Simulation summary

Q: What does RPBE give for tetragonal Cs2HgO2 (space group I4/mmm, #139) (+2% biaxial strain in the (001) plane)?
A: The computed direct band gap is 2.261 eV.

Task: estimate the r2SCAN meta-GGA result for ScAl3O6 (space group R3).
Answer: computed direct band gap 5.882 eV

Q: What does HSE06@PBE give for a 2D sheet of Bi2S3 (on the lattice of Bi2Se3)?
A: The computed direct band gap is 2.013 eV.

Task: estimate the HSE06 hybrid DFT result for PbCdSeTe (space group R3m) (at 8 GPa).
Answer: computed direct band gap 1.333 eV

Task: estimate the SCAN result for zincblende Si0.5Ge0.5 (space group F-43m, #216).
Answer: computed direct band gap 2.094 eV

Q: What does HSE06@PBE give for tetragonal TaO2F (space group P42/mmc, #131) (at 4.5 GPa)?
A: The computed direct band gap is 4.414 eV.
Experiment gives TaO2F (perovskite-type with empty A site, Pm-3m) at ambient pressure a band gap of 4.1 eV (powder, diffuse reflectance).

Task: estimate the GW (G0W0 from PBE) result for gamma-GaSe (space group R3m) (+3% biaxial strain in the (0001) plane).
Answer: computed direct band gap 0.829 eV
Measurements on unstrained GaSe (R3m) find a band gap of 2.0 eV.

Task: estimate the SCAN result for GaN.
Answer: computed direct band gap 2.234 eV
As measured, it has a band gap of 3.44 eV (2H, direct).

Q: What does PBE+D3(BJ) give for LiCdPO4 (space group I-4) (-0.8% biaxial strain in the (110) plane)?
A: The computed direct band gap is 3.756 eV.

Q: What does r2SCAN meta-GGA give for monoclinic ordered CdS0.5Te0.5 (space group Cm, #8) (+3% biaxial strain in the (010) plane)?
A: The computed direct band gap is 0.254 eV.

Task: estimate the DFT (PBEsol) result for CdTe (+1% biaxial strain in the (111) plane).
Answer: computed direct band gap 0.582 eV
In the lab, unstrained CdTe (β, F-43m) shows a band gap of 1.44 eV (300 K).

Task: estimate the HSE06 hybrid DFT result for tetragonal ordered In0.5Al0.5O (space group I4mm, #107) (at 8 GPa).
Answer: computed direct band gap 4.098 eV

Task: estimate the mBJ result for monoclinic ordered In0.5Al0.25Ga0.25Sb (space group Pm, #6).
Answer: computed direct band gap 0.332 eV

Q: What does LAK give for orthorhombic In2AlN3 (space group Imm2, #44)?
A: The computed direct band gap is 1.283 eV.

Q: What does DFT-LDA give for B1 KF (+0.5% uniaxial strain along [111])?
A: The computed direct band gap is 6.370 eV.
Experiment gives unstrained KF (Fm-3m) a band gap of 10.8 eV.

Q: What does HSE06@PBE give for tetragonal ordered CaZr0.5Hf0.5O3 (space group P4/mmm, #123)?
A: The computed direct band gap is 5.362 eV.

Task: estimate the HSE06@PBE result for tetragonal Ca2AlTaO6 (space group P4/mmm, #123).
Answer: computed direct band gap 4.200 eV

Task: estimate the r2SCAN meta-GGA result for cubic perovskite PbTiO3.
Answer: computed direct band gap 1.909 eV

Task: estimate the DFT (PBE) result for rhombohedral NaTaO3 (space group R-3, #148).
Answer: computed direct band gap 4.836 eV
In the lab, NaTaO3 (orthorhombic, Pnma) shows a band gap of 4.1 eV (direct).

Task: estimate the HSE06 hybrid DFT result for rhombohedral BaTiO3 (+0.8% biaxial strain in the (10-10) plane).
Answer: computed direct band gap 4.612 eV
Experimentally, unstrained BaTiO3 (P4mm) has a smallest direct gap of 3.05 eV (298 K, optical absorption).

Task: estimate the DFT (PBE) result for YInSc2Al2N6 (space group C2) (-1.6% uniaxial strain along [010]).
Answer: computed direct band gap 2.063 eV

Q: What does DFT-LDA give for CsSnI2Br perovskite (space group P4/mmm, #123) (+2% uniaxial strain along [100]) (remark: doubtful: the gap is so narrow that the bands may be crossed or inverted)?
A: The computed direct band gap is 0.094 eV.
In experiments on CsSnI2Br (alloy, Pm-3m), the band gap is 1.37 eV (film, optical absorption onset).

Q: What does r²SCAN0+D4 give for trigonal Hg3S2Se (space group P3m1, #156)?
A: The computed direct band gap is 0.646 eV.

Task: estimate the DFT (PBE) result for tetragonal ordered BaZr0.5Ti0.5O3 (space group P4/mmm, #123) (+3.6% shear strain between [100] and [001]).
Answer: computed direct band gap 1.951 eV